Computed values

MACE-MPA-0 (machine-learned potential) predicts that ordered PbZr0.5Hf0.5O3 in P4/mmm, #123 (remark: without LO-TO splitting) has a highest phonon wavenumber at q = 0 (without LO–TO splitting) of 740 cm⁻¹.

GFN1-xTB (tight binding) gives ordered GaP0.25As0.5Sb0.25 in I-42m, #121 (remark: without LO-TO splitting) a highest phonon wavenumber at q = 0 (without LO–TO splitting) of 301 cm⁻¹.

optB88-vdW predicts that t-tellurium (+4.5% [1-100]/[0001] shear strain) (remark: without LO-TO splitting) has a highest phonon wavenumber at q = 0 (without LO–TO splitting) of 128 cm⁻¹. Experiment gives unstrained Te (P3221) a highest zone-centre phonon of 142 cm⁻¹ (Raman).

PET-MAD-S 1.6 (machine-learned potential) gives V2TiNbSi4 in Pmmm, #47 (remark: without LO-TO splitting) a highest phonon wavenumber at q = 0 (without LO–TO splitting) of 406 cm⁻¹.

PET-OMat-S (machine-learned potential) predicts that ordered Ga0.5Al0.5Bi in P3m1, #156 (remark: without LO-TO splitting) has a highest phonon wavenumber at q = 0 (without LO–TO splitting) of 263 cm⁻¹.

MACE-MPA-0 (machine-learned potential) gives ordered In0.75Ga0.25S in Cmmm, #65 (lattice fixed to that of In3GaSe4) (remark: without LO-TO splitting) a highest phonon wavenumber at q = 0 (without LO–TO splitting) of 178 cm⁻¹.

DFT-PBE gives LiBeP in P4/nmm (+1.5% biaxial strain in the (001) plane) (remark: without LO-TO splitting) a highest phonon wavenumber at q = 0 (without LO–TO splitting) of 606 cm⁻¹.

DFT-PBEsol predicts that Cu2GaAlO4 in P-3m1 (remark: without LO-TO splitting) has a highest phonon wavenumber at q = 0 (without LO–TO splitting) of 775 cm⁻¹.

SCAN gives rock-salt strontium oxide in Fm-3m, #225 (under 10 GPa) (remark: without LO-TO splitting) a highest phonon wavenumber at q = 0 (without LO–TO splitting) of 274 cm⁻¹. As measured, SrO (Fm-3m) at ambient pressure has a highest zone-centre phonon of 224 cm⁻¹.

DFT-PBEsol gives Cu7NaO4 in C2/m, #12 (remark: without LO-TO splitting) a highest phonon wavenumber at q = 0 (without LO–TO splitting) of 674 cm⁻¹.

DFT-PBEsol gives delta-vanadium nitride (remark: without LO-TO splitting) a highest phonon wavenumber at q = 0 (without LO–TO splitting) of 391 cm⁻¹.

DFT-PBEsol gives calcium hydride fluoride in F-43m, #216 (remark: without LO-TO splitting) a highest phonon wavenumber at q = 0 (without LO–TO splitting) of 899 cm⁻¹.

DFT-PBE gives a 2D form of tantalum ditelluride (isotropic in-plane strain of +4.5%) (remark: without LO-TO splitting) a highest phonon wavenumber at q = 0 (without LO–TO splitting) of 180 cm⁻¹.

PET-MAD-S 1.6 (machine-learned potential) predicts that In6P5As in C222, #21 (remark: without LO-TO splitting) has a highest phonon wavenumber at q = 0 (without LO–TO splitting) of 324 cm⁻¹.

DFT (r2SCAN) predicts that Cd4CsP3 in R-3m, #166 (remark: without LO-TO splitting) has a highest phonon wavenumber at q = 0 (without LO–TO splitting) of 274 cm⁻¹.

PET-OMat-S (machine-learned potential) gives Ga3Au in Pm-3n, #223 (remark: without LO-TO splitting) a highest phonon wavenumber at q = 0 (without LO–TO splitting) of 207 cm⁻¹.